Relaxed structures from a DFT study of interstitial K in HfO2 (Pca21)

They can include metastable forms and reference structures, such as a clean host or a free molecule. Learned potentials proposed many of the starting structures, and made any amorphous part.

A periodic cell (Hf32KO64, charge -5), relaxed in r2SCAN with forces of up to 0.35 eV/Å left:
97
Lattice="10.4923 0 0 5.2462 -10.0601 0 5.2462 0 -10.1175" pbc="T T T"
Hf 13.318 -6.223 -10.113
Hf 15.921 -3.917 -10.102
Hf 18.541 -6.305 -10.004
O 12.141 -10.058 -9.074
O 14.673 -9.85 -8.966
O 14.857 -0.084 -9.007
O 17.294 -5.086 -8.862
O 14.596 -4.956 -8.893
O 11.932 -0.161 -8.874
O 16.559 -7.569 -8.752
O 11.97 -5.172 -8.833
O 9.364 -4.827 -8.841
O 11.284 -7.727 -8.545
O 13.849 -2.384 -8.471
O 8.573 -2.155 -8.381
O 13.843 -7.232 -8.275
O 5.963 -2.881 -8.35
O 11.203 -2.846 -8.309
O 8.576 -7.191 -8.146
Hf 12.988 -8.922 -7.651
Hf 10.317 -1.167 -7.651
Hf 10.398 -6.085 -7.611
Hf 7.742 -3.824 -7.601
Hf 17.658 -8.732 -7.494
Hf 13.016 -3.943 -7.544
Hf 4.966 -1.428 -7.474
Hf 15.5 -6.378 -7.401
K 10.024 -8.83 -6.927
O 13.792 -0.37 -6.704
O 6.552 -0.479 -6.593
O 14.257 -9.883 -6.391
O 9.12 -4.728 -6.359
O 14.512 -4.712 -6.406
O 6.538 -5.371 -6.298
O 11.736 -5.208 -6.289
O 11.498 -0.249 -6.269
O 12.209 -7.943 -6.003
O 7.131 -2.951 -5.771
O 12.398 -2.883 -5.827
O 9.73 -2.189 -5.822
O 9.848 -6.915 -5.741
O 4.538 -2.231 -5.633
O 7.349 -7.989 -5.532
O 14.826 -7.113 -5.547
Hf 7.961 -1.154 -5.155
Hf 15.867 -8.801 -5.132
Hf 8.118 -6.142 -5.059
Hf 10.672 -3.832 -5.059
Hf 13.171 -1.205 -5.053
Hf 5.421 -3.977 -5.034
Hf 13.003 -6.502 -4.696
Hf 10.791 -8.354 -4.457
O 9.222 -9.877 -3.942
O 14.475 -9.87 -3.896
O 6.589 -0.195 -3.892
O 9.286 -4.795 -3.806
O 11.84 -0.152 -3.844
O 6.707 -5.225 -3.747
O 11.93 -5.054 -3.688
O 14.553 -4.833 -3.724
O 8.753 -7.265 -3.337
O 11.246 -2.768 -3.325
O 8.555 -2.153 -3.302
O 5.94 -7.85 -3.225
O 5.964 -2.874 -3.222
O 3.34 -2.15 -3.185
O 13.818 -7.097 -2.89
Hf 7.71 -8.89 -2.666
Hf 5.109 -1.132 -2.643
Hf 10.305 -1.142 -2.618
Hf 12.965 -8.915 -2.547
Hf 10.425 -6.227 -2.501
Hf 7.737 -3.819 -2.513
Hf 13.023 -3.832 -2.46
O 10.974 -8.291 -2.38
Hf 5.101 -6.176 -2.445
O 9.115 -9.883 -1.387
O 1.29 -0.234 -1.386
O 14.46 -9.876 -1.338
O 9.091 -4.849 -1.292
O 6.602 -0.361 -1.312
O 11.766 -5.279 -1.193
O 6.494 -5.193 -1.229
O 3.869 -4.812 -1.189
O 7.234 -7.873 -0.884
O 9.81 -2.246 -0.851
O 4.601 -2.16 -0.76
O 9.747 -7.138 -0.653
O 7.222 -2.877 -0.701
O 1.93 -2.849 -0.716
O 12.663 -8.053 -0.623
O 4.634 -7.144 -0.613
Hf 10.763 -8.84 -0.236
Hf 5.521 -8.914 -0.109
Hf 2.858 -1.141 -0.105
Hf 5.467 -3.807 -0.003
Hf 8.15 -1.16 -0.009

A periodic cell (Hf32KO64, charge -4, atomic moments summing to 0.9 μB), relaxed in r2SCAN with forces of up to 0.37 eV/Å left:
97
Lattice="10.4923 0 0 5.2462 -10.0601 0 5.2462 0 -10.1175" pbc="T T T"
Hf 18.562 -6.172 -10.074
Hf 10.618 -3.886 -10.051
Hf 8.116 -1.374 -10.01
K 13.312 -8.772 -9.627
O 6.492 -0.49 -9.064
O 9.672 -0.222 -9.089
O 19.796 -9.825 -8.878
O 9.115 -4.698 -8.919
O 14.489 -4.726 -8.872
O 12.082 -0.119 -8.889
O 17.086 -5.287 -8.831
O 11.854 -5.198 -8.775
O 11.369 -7.906 -8.531
O 16.443 -7.901 -8.31
O 13.821 -6.99 -8.28
O 5.945 -2.944 -8.27
O 11.223 -2.824 -8.339
O 13.84 -2.144 -8.302
O 8.685 -7.18 -8.221
O 8.555 -2.213 -8.193
Hf 5.141 -1.141 -7.654
Hf 18.248 -8.849 -7.61
Hf 15.52 -6.166 -7.625
Hf 7.686 -3.945 -7.557
Hf 12.94 -3.842 -7.567
Hf 10.377 -1.212 -7.539
Hf 10.561 -6.5 -7.253
Hf 12.842 -8.344 -6.977
O 9.108 -9.857 -6.376
O 14.36 -9.888 -6.4
O 6.507 -0.176 -6.37
O 11.752 -0.174 -6.389
O 6.413 -5.237 -6.283
O 9.053 -4.85 -6.282
O 14.329 -4.811 -6.329
O 11.67 -5.068 -6.219
O 14.878 -7.3 -5.905
O 7.162 -7.876 -5.801
O 12.363 -2.79 -5.803
O 4.555 -2.158 -5.781
O 7.156 -2.875 -5.736
O 9.761 -2.158 -5.724
O 9.784 -7.094 -5.424
Hf 15.874 -8.92 -5.176
Hf 13.311 -1.161 -5.117
Hf 7.992 -1.134 -5.119
Hf 10.676 -8.883 -5.024
Hf 7.987 -6.17 -5.014
Hf 13.195 -6.218 -5.01
Hf 5.378 -3.852 -5.037
Hf 10.589 -3.839 -5
O 12.649 -8.25 -4.868
O 9.171 -9.872 -3.852
O 14.502 -9.879 -3.856
O 11.833 -0.238 -3.895
O 6.634 -5.205 -3.752
O 14.526 -4.858 -3.801
O 9.212 -4.796 -3.756
O 6.541 -0.319 -3.804
O 11.82 -5.259 -3.731
O 16.362 -7.882 -3.466
O 3.296 -2.219 -3.318
O 8.497 -7.157 -3.215
O 5.91 -2.87 -3.236
O 11.178 -2.87 -3.215
O 8.544 -2.142 -3.247
O 11.037 -7.996 -2.985
O 13.828 -7.105 -3.049
Hf 7.606 -8.888 -2.656
Hf 12.902 -8.849 -2.67
Hf 5.004 -1.158 -2.55
Hf 10.297 -1.149 -2.574
Hf 10.232 -6.225 -2.475
Hf 12.945 -3.91 -2.536
Hf 7.648 -3.794 -2.52
Hf 5.129 -6.276 -2.449
O 8.991 -9.943 -1.364
O 1.132 -0.044 -1.405
O 14.272 -9.862 -1.34
O 3.806 -4.885 -1.289
O 9.078 -4.796 -1.278
O 6.461 -0.235 -1.303
O 11.672 -5.244 -1.228
O 6.395 -5.086 -1.246
O 6.933 -7.592 -1.133
O 4.533 -2.291 -0.826
O 12.478 -7.891 -0.698
O 1.913 -2.913 -0.75
O 7.187 -2.831 -0.697
O 9.824 -2.144 -0.736
O 4.51 -7.168 -0.646
O 9.722 -7.21 -0.644
Hf 5.339 -8.903 -0.053
Hf 10.834 -8.894 -0.047
Hf 7.959 -6.059 -0.005
Hf 10.652 -3.847 0
Hf 8.056 -1.164 -0.03

A periodic cell (Hf32KO64, charge -4, atomic moments summing to 0.9 μB), relaxed in r2SCAN with forces of up to 0.28 eV/Å left:
97
Lattice="10.4923 0 0 5.2462 -10.0601 0 5.2462 0 -10.1175" pbc="T T T"
Hf 10.614 -8.854 -10.108
Hf 15.971 -8.812 -10.055
Hf 13.309 -6.221 -10.097
Hf 7.727 -1.395 -9.903
O 17.101 -5.215 -8.978
O 19.731 -9.88 -8.889
O 14.437 -9.845 -8.939
O 11.864 -5.224 -8.886
O 9.257 -4.854 -8.949
O 14.479 -4.739 -8.93
O 11.883 -0.191 -8.862
O 6.564 -0.08 -8.818
O 6.091 -2.614 -8.747
O 8.579 -7.23 -8.364
O 11.177 -7.835 -8.331
O 13.813 -7.173 -8.3
O 13.794 -2.123 -8.307
O 16.484 -7.905 -8.203
O 11.152 -2.912 -8.219
O 8.451 -2.093 -7.991
Hf 12.95 -8.85 -7.662
Hf 12.922 -3.839 -7.652
Hf 10.279 -1.183 -7.698
Hf 18.182 -8.888 -7.559
Hf 10.292 -6.15 -7.637
Hf 15.601 -6.065 -7.591
Hf 5.044 -1.226 -7.623
Hf 7.539 -3.929 -7.531
O 14.381 -9.808 -6.392
O 6.832 -5.667 -6.405
O 11.657 -5.265 -6.368
O 14.105 -5.002 -6.423
O 9.147 -4.81 -6.35
O 11.712 -0.266 -6.352
O 9.124 -9.934 -6.346
O 6.456 -0.306 -6.333
O 4.454 -2.363 -5.994
O 12.398 -7.932 -5.873
O 9.808 -7.24 -5.81
O 7.128 -2.958 -5.76
O 12.408 -2.929 -5.76
O 9.858 -2.147 -5.755
O 7.291 -8.076 -5.655
O 15.099 -7.192 -5.695
Hf 5.407 -4.261 -5.505
Hf 8.176 -1.158 -5.215
Hf 15.984 -8.894 -5.053
Hf 13.24 -6.297 -5.095
Hf 10.65 -3.909 -5.123
Hf 13.287 -1.223 -5.094
Hf 10.687 -8.932 -5.044
Hf 8.137 -6.266 -5.011
K 5.769 -1.945 -4.088
O 12.202 -9.992 -4.003
O 14.661 -9.989 -3.852
O 11.879 -5.281 -3.874
O 14.502 -4.936 -3.91
O 9.357 -10.032 -3.821
O 6.64 -5.144 -3.835
O 9.308 -4.924 -3.821
O 11.963 -0.281 -3.769
O 11.218 -7.867 -3.306
O 13.834 -7.269 -3.265
O 11.144 -2.928 -3.282
O 3.355 -2.303 -3.337
O 8.377 -2.223 -3.296
O 5.976 -7.922 -3.222
O 8.586 -7.282 -3.174
Hf 12.952 -3.96 -2.666
Hf 5.092 -6.201 -2.605
Hf 10.343 -1.224 -2.554
Hf 12.961 -8.917 -2.517
Hf 10.297 -6.267 -2.529
Hf 7.72 -9.025 -2.383
Hf 7.62 -3.888 -2.407
O 5.693 -3.131 -2.101
Hf 4.565 -1.173 -1.948
O 9.519 -9.284 -1.435
O 11.739 -5.286 -1.368
O 14.323 -9.881 -1.305
O 6.533 -5.422 -1.271
O 3.831 -4.881 -1.349
O 9.081 -4.842 -1.333
O 6.512 -0.311 -1.261
O 1.073 -0.206 -1.208
O 12.414 -2.973 -0.901
O 4.534 -7.207 -0.779
O 9.746 -2.215 -0.827
O 12.42 -7.898 -0.727
O 7.217 -7.986 -0.622
O 9.891 -6.999 -0.55
O 7.349 -3.036 -0.383
Hf 5.456 -3.85 -0.084
Hf 10.655 -3.923 -0.129
O 4.459 -2.048 -0.116
Hf 13.297 -6.18 -0.038
Hf 8.037 -1.178 -0.024

A periodic cell (Hf32KO64, charge -5), relaxed in r2SCAN with forces of up to 0.41 eV/Å left:
97
Lattice="10.4923 0 0 5.2462 -10.0601 0 5.2462 0 -10.1175" pbc="T T T"
Hf 13.201 -6.263 -10.054
Hf 7.843 -1.483 -9.835
Hf 15.992 -3.329 -9.513
O 19.781 -9.875 -8.896
O 11.855 -5.215 -8.884
O 17.098 -5.223 -8.905
O 14.475 -4.86 -8.911
O 9.267 -4.837 -8.926
O 14.555 -9.921 -8.847
O 11.962 -0.249 -8.824
O 6.696 -0.073 -8.817
O 11.231 -7.847 -8.382
O 13.986 -2.295 -8.45
O 8.574 -7.173 -8.279
O 11.214 -2.86 -8.338
O 16.43 -7.944 -8.169
O 13.801 -7.158 -8.179
O 8.615 -2.106 -8.023
Hf 10.321 -6.195 -7.651
Hf 12.979 -3.906 -7.665
Hf 13.042 -8.9 -7.607
Hf 18.212 -8.871 -7.608
Hf 15.588 -6.187 -7.634
Hf 7.669 -3.86 -7.564
Hf 5.189 -1.208 -7.588
Hf 10.391 -1.144 -7.571
O 5.692 -3.257 -7.409
O 9.106 -9.88 -6.38
O 11.742 -5.256 -6.39
O 9.182 -4.862 -6.421
O 14.407 -9.831 -6.33
O 6.575 -5.358 -6.322
O 14.32 -4.87 -6.341
O 6.571 -0.247 -6.301
O 11.749 -0.171 -6.31
O 12.478 -2.8 -5.977
O 12.457 -7.918 -5.894
O 9.818 -7.238 -5.877
O 9.85 -2.115 -5.76
O 7.237 -7.914 -5.744
O 15.064 -7.162 -5.723
O 7.308 -2.941 -5.555
O 4.566 -2.069 -5.604
Hf 5.457 -3.841 -5.203
Hf 10.713 -3.842 -5.156
Hf 10.718 -8.907 -5.141
Hf 15.967 -8.831 -5.077
Hf 8.148 -6.183 -5.077
Hf 13.292 -1.175 -5.075
Hf 13.251 -6.255 -5.027
Hf 8.121 -1.175 -5.016
O 12.074 -4.917 -3.958
O 9.206 -4.693 -3.964
O 14.589 -9.881 -3.872
O 9.337 -9.864 -3.843
O 6.656 -5.308 -3.822
O 14.624 -4.85 -3.85
O 6.652 -0.154 -3.757
O 11.975 -0.11 -3.808
O 11.426 -7.641 -3.672
O 11.298 -2.586 -3.556
O 8.676 -7.352 -3.333
O 3.358 -2.128 -3.254
O 5.97 -7.905 -3.228
O 13.839 -7.213 -3.22
O 5.91 -2.886 -3.221
O 8.58 -2.154 -3.173
Hf 5.08 -6.228 -2.567
Hf 7.58 -3.92 -2.604
Hf 13.109 -3.837 -2.6
Hf 10.344 -1.054 -2.595
Hf 7.737 -8.963 -2.501
Hf 5.061 -1.124 -2.521
Hf 12.753 -8.806 -2.408
Hf 10.34 -6.828 -2.192
K 10.372 -4.013 -1.984
O 11.933 -5.731 -1.504
O 8.701 -5.403 -1.533
O 9.096 -9.916 -1.292
O 14.332 -9.803 -1.331
O 6.307 -5.192 -1.29
O 3.835 -4.827 -1.306
O 1.182 -0.189 -1.266
O 6.545 -0.406 -1.224
O 12.274 -2.955 -0.935
O 7.165 -7.909 -0.763
O 9.789 -2.073 -0.806
O 4.556 -7.185 -0.711
O 7.231 -2.959 -0.708
O 4.448 -2.222 -0.684
O 12.552 -8.07 -0.43
O 9.769 -7.265 -0.3
Hf 8.114 -1.18 -0.061
Hf 10.703 -9.018 -0.03
Hf 5.405 -8.898 -0.021
Hf 13.269 -6.189 -0.027
Hf 5.399 -3.843 -0.034

A periodic cell (Hf32KO64, charge -4, atomic moments summing to 0.8 μB), relaxed in r2SCAN with forces of up to 0.27 eV/Å left:
97
Lattice="10.4923 0 0 5.2462 -10.0601 0 5.2462 0 -10.1175" pbc="T T T"
Hf 13.199 -6.261 -10.058
Hf 7.897 -1.358 -9.962
Hf 15.962 -3.333 -9.513
O 14.555 -9.921 -8.853
O 19.784 -9.882 -8.891
O 11.855 -5.217 -8.878
O 17.112 -5.182 -8.902
O 14.477 -4.852 -8.906
O 9.263 -4.831 -8.916
O 11.96 -0.248 -8.825
O 6.703 -0.061 -8.824
O 11.223 -7.847 -8.378
O 14.007 -2.301 -8.448
O 8.566 -7.176 -8.286
O 11.221 -2.856 -8.34
O 16.435 -7.938 -8.186
O 13.795 -7.155 -8.181
O 8.58 -2.144 -8.151
Hf 12.974 -3.908 -7.653
Hf 13.033 -8.891 -7.599
Hf 18.209 -8.875 -7.602
Hf 10.319 -6.201 -7.649
Hf 15.581 -6.195 -7.632
Hf 5.188 -1.193 -7.571
Hf 10.373 -1.158 -7.582
Hf 7.698 -3.884 -7.538
O 5.723 -3.234 -7.415
O 9.104 -9.889 -6.373
O 11.729 -5.253 -6.383
O 9.162 -4.869 -6.412
O 14.39 -9.851 -6.337
O 6.57 -5.36 -6.323
O 14.322 -4.868 -6.336
O 6.56 -0.247 -6.299
O 11.733 -0.18 -6.316
O 12.47 -2.802 -5.97
O 12.448 -7.918 -5.889
O 9.812 -7.239 -5.876
O 9.82 -2.141 -5.801
O 7.232 -7.922 -5.743
O 15.059 -7.169 -5.735
O 7.315 -2.951 -5.556
O 4.559 -2.076 -5.609
Hf 5.456 -3.844 -5.199
Hf 10.71 -8.899 -5.129
Hf 15.96 -8.837 -5.083
Hf 8.141 -6.193 -5.066
Hf 10.714 -3.842 -5.145
Hf 13.283 -1.183 -5.066
Hf 13.248 -6.259 -5.02
Hf 8.108 -1.177 -5.01
O 12.079 -4.916 -3.954
O 9.211 -4.695 -3.957
O 14.574 -9.874 -3.873
O 9.329 -9.863 -3.827
O 6.654 -5.31 -3.819
O 14.624 -4.849 -3.839
O 6.648 -0.157 -3.76
O 11.965 -0.108 -3.808
O 11.431 -7.637 -3.661
O 11.302 -2.577 -3.549
O 8.683 -7.346 -3.332
O 5.974 -7.91 -3.228
O 13.846 -7.216 -3.22
O 5.92 -2.88 -3.234
O 8.591 -2.152 -3.169
O 3.355 -2.138 -3.246
Hf 5.086 -6.231 -2.563
Hf 7.587 -3.925 -2.603
Hf 13.122 -3.856 -2.592
Hf 10.335 -1.042 -2.598
Hf 7.735 -8.95 -2.516
Hf 5.07 -1.135 -2.525
Hf 12.761 -8.817 -2.421
Hf 10.34 -6.819 -2.182
K 10.387 -3.997 -1.984
O 11.936 -5.701 -1.496
O 8.719 -5.397 -1.531
O 9.032 -9.974 -1.258
O 14.334 -9.806 -1.328
O 6.32 -5.196 -1.286
O 3.851 -4.83 -1.299
O 1.188 -0.202 -1.259
O 6.543 -0.405 -1.224
O 7.167 -7.912 -0.765
O 12.327 -2.973 -0.847
O 9.804 -2.071 -0.783
O 4.555 -7.184 -0.706
O 7.242 -2.961 -0.707
O 4.48 -2.22 -0.702
O 12.534 -8.055 -0.469
O 9.771 -7.26 -0.292
Hf 8.106 -1.18 -0.056
Hf 10.704 -9.014 -0.03
Hf 5.403 -8.891 -0.015
Hf 13.274 -6.188 -0.031
Hf 5.41 -3.847 -0.029

A periodic cell (Hf64KO128, charge -5), relaxed in r2SCAN with forces of up to 0.14 eV/Å left:
193
Lattice="0 10.0601 10.1175 0 10.0601 -10.1175 -10.4923 10.0601 0" pbc="T T T"
O -1.227 10.229 -8.848
O -3.905 14.904 -8.835
O -6.467 15.28 -8.846
O -9.068 19.863 -8.818
O -7.12 17.908 -8.343
O -1.979 12.951 -8.121
Hf -0.17 8.882 -7.592
Hf -2.787 11.217 -7.556
Hf -5.447 13.911 -7.559
Hf -8.041 16.243 -7.606
O -1.405 10.25 -6.316
O -4.038 14.908 -6.327
O -6.699 15.251 -6.299
O -9.3 19.924 -6.306
O -8.574 17.316 -5.932
O -0.748 7.877 -5.847
O -5.958 12.917 -5.755
O -3.292 17.267 -5.788
O -5.947 17.93 -5.796
O -3.324 12.227 -5.738
O -0.674 12.952 -5.729
O -8.515 22.242 -5.725
Hf -5.075 11.229 -5.05
Hf -2.425 13.93 -5.08
Hf -10.305 16.279 -5.128
Hf -5.062 16.263 -5.057
Hf -7.74 18.937 -5.061
Hf -10.285 21.341 -5.063
Hf -2.432 8.852 -5.036
Hf -7.768 13.844 -4.957
O -1.339 5.368 -3.953
O -8.923 15.214 -3.921
O -3.81 9.868 -3.79
O -6.409 10.211 -3.824
O -1.2 10.278 -3.82
O -3.791 14.906 -3.806
O -6.356 15.22 -3.787
O -1.196 15.32 -3.845
O -3.846 19.916 -3.79
O -9.026 20.03 -3.793
O -6.44 20.273 -3.825
O -9.096 24.957 -3.814
O -9.733 17.555 -3.554
O -7.116 17.918 -3.309
O -1.938 7.891 -3.212
O -4.53 12.215 -3.241
O -7.113 12.885 -3.19
O -1.929 12.946 -3.245
O -4.549 17.259 -3.236
O -1.96 18.001 -3.184
O -9.803 22.312 -3.233
O -7.183 22.972 -3.236
Hf -2.922 6.125 -2.559
Hf -0.148 8.998 -2.563
Hf -0.168 13.949 -2.575
Hf -5.415 8.912 -2.544
Hf -2.786 11.248 -2.543
Hf -5.382 13.883 -2.506
Hf -7.873 16.249 -2.542
Hf -2.786 16.279 -2.549
Hf -5.467 18.961 -2.481
Hf -8.012 21.283 -2.47
Hf -8.222 11.308 -2.386
Hf -0.158 3.242 -2.169
K -0.132 6.036 -1.972
O -1.833 4.649 -1.51
O -9.019 14.383 -1.481
O -4.014 9.862 -1.269
O -6.622 10.261 -1.294
O -1.423 10.323 -1.285
O -4.003 14.898 -1.274
O -6.581 15.289 -1.26
O -1.414 15.292 -1.307
O -9.303 19.956 -1.253
O -6.558 20.395 -1.324
O -9.31 24.959 -1.291
O -4.029 19.868 -1.25
O -8.731 17.16 -0.923
O -0.73 7.988 -0.791
O -3.302 7.159 -0.715
O -5.924 7.906 -0.728
O -3.341 12.239 -0.74
O -5.921 12.936 -0.681
O -0.702 12.937 -0.729
O -3.349 17.252 -0.709
O -6.076 17.899 -0.676
O -0.711 17.947 -0.707
O -3.349 22.243 -0.745
O -8.579 22.311 -0.72
O -5.953 22.983 -0.703
O -8.54 27.274 -0.678
O -8.393 12.033 -0.378
O -0.723 2.83 -0.256
Hf -5.118 6.231 0.02
Hf -7.668 8.88 -0.018
Hf -2.416 8.895 -0.037
Hf -10.26 11.15 -0.004
Hf -5.077 11.222 -0.011
Hf -7.706 13.925 0.028
Hf -2.438 13.921 -0.035
Hf -5.078 16.256 -0.005
Hf -2.455 18.935 0.005
Hf -5.125 21.239 -0.01
Hf -10.32 21.3 0.01
Hf -7.707 23.982 -0.018
Hf -10.311 26.336 -0.026
Hf -2.565 3.782 0.102
Hf -7.933 18.603 0.337
Hf -10.24 16.8 0.631
O -1.295 5.221 1.22
O -1.224 10.252 1.237
O -9.142 14.91 1.225
O -1.217 15.277 1.204
O -9.083 24.955 1.232
O -3.82 9.858 1.263
O -6.448 10.24 1.256
O -3.832 14.895 1.251
O -6.45 15.268 1.257
O -3.832 19.932 1.269
O -9.056 20.043 1.326
O -6.436 20.271 1.276
O -1.79 7.798 1.714
O -4.494 7.226 1.811
O -4.549 12.215 1.809
O -1.931 12.911 1.761
O -4.568 17.257 1.819
O -1.931 17.935 1.8
O -9.776 22.32 1.778
O -4.541 22.3 1.814
O -7.141 22.983 1.772
O -9.808 27.3 1.792
O -7.164 12.947 1.918
O -9.81 12.177 1.952
O -7.16 18.031 2.168
Hf -0.17 3.877 2.47
Hf -2.777 6.177 2.491
Hf -5.421 8.885 2.533
Hf -0.073 8.868 2.548
Hf -8.056 11.24 2.526
Hf -2.781 11.231 2.519
Hf -5.407 13.912 2.535
Hf -0.172 13.918 2.48
Hf -2.797 16.251 2.515
Hf -7.968 21.305 2.505
Hf -8.076 16.256 2.585
Hf -5.379 18.974 2.572
O -10.044 16.898 2.731
O -1.408 15.246 3.699
O -1.408 5.213 3.768
O -4.039 9.87 3.788
O -6.675 10.219 3.779
O -1.407 10.254 3.756
O -9.199 14.76 3.8
O -3.995 14.889 3.784
O -6.577 15.272 3.795
O -9.19 19.895 3.832
O -3.998 19.934 3.816
O -6.6 20.346 3.802
O -9.307 24.94 3.753
O -0.722 12.886 4.243
O -8.552 22.3 4.202
O -3.328 12.227 4.337
O -3.327 17.25 4.327
O -5.928 12.914 4.368
O -5.873 18 4.453
O -0.682 8.01 4.556
O -8.421 17.169 4.601
Hf -10.28 16.302 4.949
Hf -7.692 13.918 5.048
Hf -5.086 16.241 5.038
Hf -10.281 21.292 4.994
Hf -2.433 8.899 5.067
Hf -5.069 11.227 5.06
Hf -2.379 13.924 5.058
Hf -7.648 18.964 5.107
O -1.196 10.27 6.297
O -3.895 14.812 6.313
O -6.482 15.288 6.323
O -9.1 19.991 6.366
O -9.54 22.564 6.46
O -1.829 12.773 6.789
O -4.545 12.205 6.885
O -4.575 17.233 6.857
O -9.823 17.258 6.924
O -7.179 17.991 6.958
Hf -0.17 8.914 7.571
Hf -2.819 11.176 7.574
Hf -5.463 13.899 7.589
Hf -8.079 16.278 7.558
O -6.743 15.276 8.842
O -1.442 10.204 8.851
O -4.241 14.965 8.856
O -9.204 19.756 8.892

A periodic cell (Hf64KO128, charge -4, atomic moments summing to 0.8 μB), relaxed in r2SCAN with forces of up to 0.11 eV/Å left:
193
Lattice="0 10.0601 10.1175 0 10.0601 -10.1175 -10.4923 10.0601 0" pbc="T T T"
O -1.23 10.23 -8.843
O -3.903 14.905 -8.83
O -6.467 15.274 -8.843
O -9.069 19.867 -8.814
O -7.12 17.903 -8.338
O -1.985 12.953 -8.117
Hf -0.173 8.88 -7.588
Hf -2.793 11.212 -7.556
Hf -5.45 13.91 -7.554
Hf -8.044 16.241 -7.6
O -1.416 10.247 -6.314
O -4.038 14.904 -6.323
O -6.7 15.247 -6.293
O -9.307 19.924 -6.3
O -8.578 17.318 -5.926
O -0.752 7.877 -5.84
O -5.969 12.905 -5.761
O -3.298 17.264 -5.785
O -5.952 17.928 -5.783
O -3.33 12.222 -5.742
O -0.676 12.953 -5.736
O -8.522 22.239 -5.721
Hf -5.079 11.222 -5.053
Hf -2.429 13.927 -5.082
Hf -10.306 16.283 -5.119
Hf -5.065 16.258 -5.055
Hf -10.292 21.34 -5.062
Hf -2.44 8.851 -5.036
Hf -7.749 18.93 -5.047
Hf -7.772 13.84 -4.946
O -1.341 5.375 -3.946
O -8.919 15.219 -3.915
O -3.814 9.865 -3.79
O -6.412 10.205 -3.824
O -1.207 10.28 -3.819
O -3.793 14.902 -3.803
O -6.358 15.218 -3.776
O -1.2 15.32 -3.847
O -3.847 19.912 -3.786
O -9.034 20.032 -3.784
O -6.441 20.285 -3.791
O -9.1 24.957 -3.813
O -9.726 17.561 -3.537
O -7.124 17.913 -3.296
O -1.933 7.895 -3.199
O -4.532 12.21 -3.245
O -7.11 12.883 -3.185
O -1.93 12.944 -3.249
O -4.553 17.256 -3.237
O -1.958 17.997 -3.19
O -9.806 22.309 -3.227
O -7.186 22.971 -3.237
Hf -2.919 6.124 -2.554
Hf -0.161 9.004 -2.567
Hf -0.172 13.951 -2.573
Hf -5.417 8.909 -2.537
Hf -2.791 11.249 -2.542
Hf -5.374 13.876 -2.501
Hf -7.861 16.231 -2.531
Hf -2.783 16.276 -2.55
Hf -5.462 18.946 -2.482
Hf -8.017 21.288 -2.473
Hf -8.218 11.302 -2.385
Hf -0.156 3.247 -2.163
K -0.115 6.04 -1.974
O -1.825 4.662 -1.501
O -9.012 14.403 -1.473
O -4.016 9.859 -1.265
O -6.624 10.258 -1.288
O -1.427 10.316 -1.281
O -3.997 14.896 -1.271
O -6.57 15.281 -1.25
O -1.413 15.293 -1.306
O -4.062 19.891 -1.25
O -6.661 20.295 -1.259
O -9.312 24.958 -1.289
O -9.31 19.938 -1.236
O -0.723 7.98 -0.77
O -8.685 17.141 -0.845
O -3.303 7.16 -0.712
O -5.928 7.902 -0.727
O -3.344 12.237 -0.74
O -5.921 12.934 -0.673
O -0.708 12.938 -0.73
O -3.351 17.257 -0.713
O -6.052 17.89 -0.684
O -0.713 17.947 -0.704
O -3.35 22.246 -0.738
O -8.59 22.308 -0.718
O -5.975 22.949 -0.729
O -8.542 27.272 -0.679
O -8.404 12.042 -0.394
O -0.717 2.838 -0.246
Hf -5.119 6.23 0.025
Hf -7.673 8.877 -0.011
Hf -2.429 8.898 -0.033
Hf -10.265 11.149 0.001
Hf -5.079 11.217 -0.006
Hf -7.701 13.92 0.028
Hf -2.439 13.92 -0.033
Hf -5.068 16.247 0.001
Hf -2.46 18.932 0.013
Hf -5.127 21.245 0
Hf -10.331 21.311 0.02
Hf -7.717 23.983 -0.019
Hf -10.313 26.336 -0.021
Hf -2.566 3.783 0.102
Hf -7.88 18.74 0.202
Hf -10.278 16.797 0.623
O -1.292 5.227 1.223
O -1.22 10.241 1.242
O -9.125 14.958 1.226
O -1.221 15.277 1.209
O -9.085 24.953 1.237
O -3.817 9.857 1.268
O -6.449 10.239 1.267
O -3.833 14.89 1.258
O -6.456 15.272 1.267
O -3.841 19.925 1.271
O -9.049 20.058 1.319
O -6.441 20.269 1.278
O -1.77 7.79 1.713
O -4.491 7.229 1.815
O -4.552 12.212 1.815
O -1.932 12.906 1.761
O -4.566 17.253 1.819
O -1.933 17.933 1.803
O -9.785 22.324 1.786
O -4.547 22.299 1.802
O -7.14 22.977 1.764
O -9.808 27.3 1.796
O -9.803 12.186 1.947
O -7.171 12.948 1.92
O -7.187 17.993 2.026
Hf -0.176 3.87 2.47
Hf -2.783 6.177 2.499
Hf -5.426 8.881 2.545
Hf -8.056 11.235 2.534
Hf -2.784 11.234 2.527
Hf -5.408 13.902 2.54
Hf -0.178 13.924 2.488
Hf -2.799 16.249 2.523
Hf -7.977 21.315 2.515
Hf -0.072 8.888 2.563
Hf -8.047 16.238 2.613
Hf -5.398 18.956 2.56
O -10.012 16.92 2.714
O -1.417 15.245 3.708
O -1.404 5.218 3.768
O -4.04 9.869 3.794
O -6.679 10.216 3.798
O -1.402 10.25 3.755
O -9.203 14.762 3.797
O -4.011 14.891 3.791
O -6.598 15.264 3.802
O -9.2 19.896 3.837
O -4.016 19.925 3.809
O -6.619 20.324 3.798
O -9.314 24.944 3.76
O -8.56 22.301 4.208
O -3.33 12.227 4.343
O -0.727 12.887 4.251
O -3.335 17.25 4.334
O -5.931 12.912 4.373
O -5.907 17.972 4.401
O -0.687 8.004 4.538
O -8.419 17.167 4.59
Hf -10.284 16.299 4.949
Hf -5.088 16.241 5.044
Hf -10.287 21.3 5.005
Hf -2.436 8.897 5.071
Hf -5.072 11.224 5.068
Hf -7.701 13.907 5.057
Hf -2.381 13.925 5.068
Hf -7.66 18.965 5.121
O -1.2 10.269 6.298
O -3.896 14.812 6.319
O -6.483 15.285 6.324
O -9.106 19.992 6.368
O -9.534 22.571 6.469
O -1.824 12.776 6.799
O -4.572 17.238 6.848
O -4.546 12.207 6.888
O -9.819 17.263 6.914
O -7.176 17.984 6.953
Hf -0.175 8.912 7.578
Hf -2.824 11.178 7.577
Hf -5.464 13.902 7.589
Hf -8.08 16.275 7.562
O -6.742 15.266 8.845
O -1.456 10.2 8.855
O -4.241 14.958 8.864
O -9.207 19.756 8.896
